huntite-type YGa3(BO3)4 (R32)
functional: r2SCAN
calculated smallest direct band-gap energy Eg,dir: 5.84 eV

PbC4NH5S2 (P-1)
functional: r²SCAN+rVV10
calculated smallest direct band-gap energy Eg,dir: 2.55 eV
calculated E_gap with SO coupling: 2.08 eV

PtMgF6 (R-3)
functional: r2SCAN
calculated smallest direct band-gap energy Eg,dir: 3.03 eV
calculated E_gap with SO coupling: 2.89 eV

GeVO4 (Cmmm)
functional: r²SCAN+U
calculated smallest direct band-gap energy Eg,dir: 1.39 eV

NiSnO3 (R-3)
functional: r²SCAN+U
calculated smallest direct band-gap energy Eg,dir: 2.46 eV
calculated E_gap with SO coupling: 2.43 eV

ordered Ba0.5Sr0.5Al2O4 (Imm2)
functional: r2SCAN
calculated smallest direct band-gap energy Eg,dir: 5.42 eV

ordered Cd0.5Zn0.5O (Pmn2_1)
functional: r2SCAN
calculated smallest direct band-gap energy Eg,dir: 0.38 eV

Cr2Sr6Li2ON8 (P-1)
functional: r2SCAN
calculated smallest direct band-gap energy Eg,dir: 2.04 eV

ZnS2O6F2 (P-3)
functional: r²SCAN+rVV10
calculated smallest direct band-gap energy Eg,dir: 6.66 eV

MoYbO4Cl (P-1)
functional: r2SCAN
calculated smallest direct band-gap energy Eg,dir: 0.60 eV
calculated E_gap with SO coupling: 0.59 eV

BeHgS2 (Pna2_1)
functional: r2SCAN
calculated smallest direct band-gap energy Eg,dir: 1.97 eV
calculated E_gap with SO coupling: 1.97 eV

Nb4MgO10 (P1)
functional: r2SCAN
calculated smallest direct band-gap energy Eg,dir: 0.61 eV

trigonal Te
functional: r²SCAN+rVV10
calculated smallest direct band-gap energy Eg,dir: 0.33 eV
calculated E_gap with SO coupling: 0.13 eV
calculated minimum direct band gap with spin-orbit coupling: 0.13 eV
experiment: band gap 0.33 eV (hexagonal), band gap 0.33 eV (298 K)

U2SrS5 (P2_1/c)
functional: r2SCAN
calculated smallest direct band-gap energy Eg,dir: 0.29 eV
calculated E_gap with SO coupling: 0.16 eV

AgLa3GeS7 (P6_3)
functional: r2SCAN
calculated smallest direct band-gap energy Eg,dir: 2.45 eV
experiment: band gap 2.5 eV (hexagonal)

AcBr3 (P6_3/m)
functional: r²SCAN+rVV10
calculated smallest direct band-gap energy Eg,dir: 4.54 eV
calculated E_gap with SO coupling: 4.34 eV

NiMg5O6 (C2/m)
functional: r²SCAN+U
calculated smallest direct band-gap energy Eg,dir: 4.40 eV

InRb3S3 (C2/m)
functional: r²SCAN+rVV10
calculated smallest direct band-gap energy Eg,dir: 2.80 eV

MgLiN (Pnma)
functional: r2SCAN
calculated smallest direct band-gap energy Eg,dir: 2.96 eV
experiment: MgLiN (alloy, Fm-3m): band gap 3.3 eV

Hf2Se3S3 (Pm)
functional: r²SCAN+rVV10
calculated smallest direct band-gap energy Eg,dir: 0.95 eV
calculated E_gap with SO coupling: 0.73 eV

LaP3O9·3H2O (P-6)
functional: r2SCAN
calculated smallest direct band-gap energy Eg,dir: 5.84 eV

LaCuW2O8 (P-1)
functional: r2SCAN
calculated smallest direct band-gap energy Eg,dir: 1.56 eV
calculated E_gap with SO coupling: 1.45 eV

FeBiY2O7 (Imma)
functional: r²SCAN+U
calculated smallest direct band-gap energy Eg,dir: 1.50 eV
calculated E_gap with SO coupling: 1.12 eV

Ti3Cu2O8 (C2/m)
functional: r2SCAN
calculated smallest direct band-gap energy Eg,dir: 1.28 eV